monoclinic Ge2 N8 Si3 Sn1 (Pm), +2.4% biaxial strain in the (010) plane
functional: HSE06@PBE
calculated band gap: 3.24 eV

cubic BiI (bismuth monoiodide) (Pm-3m)
functional: r2SCAN+D3(BJ)
calculated band gap: 0.00 eV
expt.: BiI (C2/m): band gap 0.14 eV (ARPES on cleaved)

orthorhombic Ti1 W1 (Cmmm), -2% biaxial strain in the (001) plane
functional: r2SCAN+rVV10
calculated band gap: 0.00 eV

trigonal Hf3 S5 Se1 (P3m1)
functional: HSE06@PBE
calculated band gap: 1.27 eV
expt.: Hf3 S5 Se1 (alloy, P-3m1): band gap 1.73 eV (300 K, optical absorption edge)

Li2ZrWO6 (R3), -1% biaxial strain in the (0001) plane
functional: HSE06@PBE
calculated band gap: 5.06 eV

TiSiO4 (Pmc21)
functional: PBE0
calculated band gap: 5.99 eV

orthorhombic Cs1 Cu2 I3 (Cmcm)
functional: GLLB-SC
calculated band gap: 3.87 eV

tetragonal Hf1 Se4 Zr1 (P4/nbm)
functional: HSE06@PBE
calculated band gap: 1.24 eV

orthorhombic Ag3 Cu3 Sn2 (Pmm2), -1.5% biaxial strain in the (100) plane
functional: DFT (PBEsol)
calculated band gap: 0.00 eV

monoclinic In1 N2 Sc1 (Cm), -0.75% uniaxial strain along [010]
functional: DFT (r2SCAN)
calculated band gap: 1.86 eV

rhombohedral Cs1 F1 La1 N1 (R3m), +3% uniaxial strain along [11-20], other dimensions held
functional: SCAN
calculated band gap: 1.61 eV

trigonal Ga1 In1 S1 Se1 (P3m1), +2.4% biaxial strain in the (0001) plane, other dimensions held
functional: PW91
calculated band gap: 0.33 eV

Ruddlesden-Popper Sr$_{2}$ZrO$_{4}$
functional: r2SCANh
calculated band gap: 4.59 eV

InAlP2 (P3m1)
functional: PBE+D3
calculated band gap: 1.48 eV
expt.: Al0.5In0.5P (alloy, F-43m): smallest direct gap 2.69 eV (film, 5 K)

monoclinic Bi1 Sb3 Se2 Te4 (Cm)
functional: HSE06@PBE
remark: doubtful: the step to a band edge, which was taken from another method's bands, may not hold here
calculated band gap: 0.00 eV

orthorhombic C1 N2 Ta3 (Imm2), +2% biaxial strain in the (001) plane
functional: DFT (PBEsol)
calculated band gap: 0.00 eV

rhombohedral Ba1 Br2 Ca1 F2 (R3m), on the lattice of BaCaF2I2
functional: PBE+D3
calculated band gap: 4.35 eV

orthorhombic Cu3 Ni3 Sn2 (Pmm2), +4.5% shear strain between [010] and [001]
functional: DFT (PBEsol)
calculated band gap: 0.00 eV

orthorhombic Mo1 O1 S3 W1 (Imm2)
functional: DFT (PBEsol)
calculated band gap: 0.00 eV

P5Cl2 (R-3m)
functional: PBE+D3(BJ)
calculated band gap: 0.00 eV

willemite-II Si3N4 (I-43d), -3% uniaxial strain along [001]
functional: PBE+D3(BJ)
calculated band gap: 3.93 eV
expt.: unstrained Si3N4 (amorphous): band gap 5.0 eV (approximate value)

rhombohedral Au1 In1 Se1 Te1 (R3m)
functional: rVV10
calculated band gap: 0.00 eV

cubic Co1 Ni1 Si1 (F-43m)
functional: DFT (PBE)
calculated band gap: 0.00 eV

trigonal As1 Ga6 P5 (P3m1)
functional: PW91
calculated band gap: 0.96 eV

trigonal Cd3 S4 Se2 Zn3 (P3m1), -3% biaxial strain in the (0001) plane
functional: HSE06@PBE
calculated band gap: 1.36 eV

cubic F1 H1 Zn1 (F-43m)
functional: HSE06@PBE
calculated band gap: 3.29 eV

trigonal Ag1 Au1 I2 (P3m1)
functional: DFT (PBEsol)
calculated band gap: 0.62 eV

monoclinic Ge2 Ir1 Pt3 Si2 (Pm), +3% biaxial strain in the (001) plane
functional: rev-vdW-DF2
calculated band gap: 0.00 eV

cubic Ge2 In6 O9 Pt1 (Fm-3m)
functional: DFT (PBE)
calculated band gap: 1.39 eV

wurtzite GaAs (P63mc)
functional: r2SCAN+SOC
calculated band gap: 0.75 eV
expt.: GaAs (sphalerite, F-43m): band gap 1.43 eV (at Γ)

orthorhombic Ba1 O6 Pb1 Sn2 (Amm2), +1% biaxial strain in the (001) plane
functional: optB88-vdW
remark: doubtful: the gap is so narrow that the bands may be crossed or inverted
calculated band gap: 0.14 eV

tetragonal Ge2 Si1 Sn1 (P-4m2), -0.75% biaxial strain in the (100) plane
functional: DFT (PBE)
calculated band gap: 0.00 eV